Computed values

WGeSi (space group I4mm) / SevenNet-l3i5 (machine-learned potential) / atomic volume 14 Å³ per atom
trigonal PtCs2C2 (space group P-3m1, trigonal) / PBE (remark: doubtful) / hole effective mass (harmonic mean over directions) 0.382 m_0
trigonal MoWCSi (space group P3m1, trigonal) / LDA / DOS near EF (about ±0.4 eV) 0.430 states/eV per atom
GaS, sheet, two layers, turned 180°, S over a hollow / HSE06@PBE / calculated VBM–CBM gap 2.9 eV
BiAsSe2Te, sheet, two layers, turned 180°, Te over Bi / r²SCAN (remark: doubtful) / IP 5.9 eV
MnPtSe2 (space group Pmma) / PBE / DOS near EF (about ±0.4 eV) 0.622 states/eV per atom / spin polarisation near the Fermi level -14.85 % / largest atomic spin magnetic moment 3.266 Bohr magnetons
monoclinic PdAs2 (space group C2/c, monoclinic) / MACE-MPA-0 (machine-learned potential) / VRH shear modulus G 36.28 GPa / aggregate Young's modulus Y (VRH) 94.73 GPa / νH 0.305 / polycrystalline longitudinal sound velocity 4.316 km s⁻¹ / aggregate shear-wave velocity VS 2.284 km s⁻¹ / Debye temperature (elastic) 278.2 K
NiBr2, two-dimensional (2D) nanosheet, 2L, θ = 180°, Br atop Br / LDA / net spin moment 0.7 Bohr magnetons per atom
GeC, sheet, two layers, turned 180°, C over Ge / LDA / IP 4.8 eV
antiperovskite Li3OBr (space group Pm-3m, cubic) / MACE-MPA-0 (machine-learned potential) / atomic volume 13 Å³ per atom; vs lab value: volume = 13.35 Å³/atom (diffraction)
TaInSeS (space group Pmm2), 1 + 1 superlattice / MACE-MPA-0 (machine-learned potential) / formation energy per atom -0.8 eV per atom
ZrS2, two-dimensional (2D) nanosheet / r²SCAN (remark: doubtful: it includes the strain energy of another functional's geometry) / formation energy per atom -1.8 eV per atom
BiSbTe3, sheet, two layers, turned 180°, Te over Te / r2SCAN+D4 (remark: doubtful) / IP 5.0 eV
ZnSnSe2, two-dimensional (2D) nanosheet, two monolayers in the same orientation, selenium above selenium / LDA / adhesion energy between the two layers 0.143 J m-2
trigonal ZnCd2S3 (space group P3m1, trigonal) / revPBE+D3(BJ) (remark: doubtful: it includes the strain energy of another functional's geometry) / formation energy per atom -0.7 eV per atom
monoclinic PbSnSeTe (space group P21/m, monoclinic), m/n superlattice, m = 2, n = 2 / PBEsol / ρ 7.453 g/cc / mean nearest-neighbour distance 3.031 Å / unit-cell edge length a 8.738 Å / cell parameter along the b axis 4.372 Å / lattice parameter c 12.42 Å / angle β between the conventional lattice vectors a and c 90.07 °
tetragonal NiPdFe2 (space group P4/mmm, tetragonal) / PET-OMat-S (machine-learned potential) / atomic volume 13 Å³ per atom
WS2, sheet, two layers, parallel, S over a hollow / r²SCAN (remark: doubtful) / electron affinity 4.0 eV
monoclinic ZnCd3S2TeSe (space group Pm, monoclinic), m/n superlattice, m = 1, n = 1 / PBEsol / calculated VBM–CBM gap 0.4 eV
monoclinic Pb2Cd2SSeTe2 (space group Pm, monoclinic), m/n superlattice, m = 1, n = 1 / PBE / ρ 6.373 g/cc / mean nearest-neighbour distance 2.750 Å / unit-cell edge length a 4.685 Å / cell parameter along the b axis 4.501 Å / lattice parameter c 12.47 Å / angle β between the conventional lattice vectors a and c 94.95 °
monoclinic Zn2AuAgCo4 (space group P21/m, monoclinic), m/n superlattice, m = 2, n = 2 / LDA / mean separation ⟨d⟩ between gold and its 12 closest neighbors 2.614 Å / mean separation ⟨d⟩ between silver and its 12 closest neighbors 2.614 Å
monoclinic PdBr2 (space group C2/c, monoclinic) / B3LYP / calculated VBM–CBM gap 2.0 eV
orthorhombic ordered Cd0.5Hg0.5S (space group Pmc21, orthorhombic), m/n superlattice, m = 1, n = 1 / PET-MAD-S 1.6 (machine-learned potential) / atomic volume 26 Å³ per atom
NbOS, two-dimensional (2D) nanosheet, double layer, interlayer rotation 180°, O at the S top site / LDA / DOS near EF (about ±0.2 eV) 1.185 states/eV per atom
tetragonal PtCu (space group P4/mmm, tetragonal), m/n superlattice, m = 1, n = 1 / r²SCAN / atomic volume 14 Å³ per atom
hexagonal ordered W0.5Mo0.5Se2 (space group P-6m2, hexagonal) / PBE0 / calculated VBM–CBM gap 2.1 eV; vs lab value: W0.5Mo0.5Se2 (monolayer, P63/mmc): optical gap = 1.65 eV (monolayer, 12 K, photoluminescence)
WSe2, two-dimensional (2D) nanosheet / revPBE / calculated VBM–CBM gap 1.6 eV
trigonal ZrLu (space group P-3m1, trigonal), m/n superlattice, m = 2, n = 2 / PBE / atomic volume 26 Å³ per atom
ZrSSe, sheet, two layers, turned 180°, S over Se / HSEsol / calculated direct band gap 1.850 eV
MoSSe, two-dimensional (2D) nanosheet, parallel-stacked bilayer with Se in the hollow position / r²SCAN (remark: doubtful) / IP 6.0 eV
hexagonal HfSi2C3 (space group P63mc, hexagonal) / r²SCAN / me* 0.69 m_0
Co2Ni2SiGe3 (space group P1), 2 + 2 superlattice / PBE / mean separation ⟨d⟩ between cobalt and its 10 closest neighbors 2.547 Å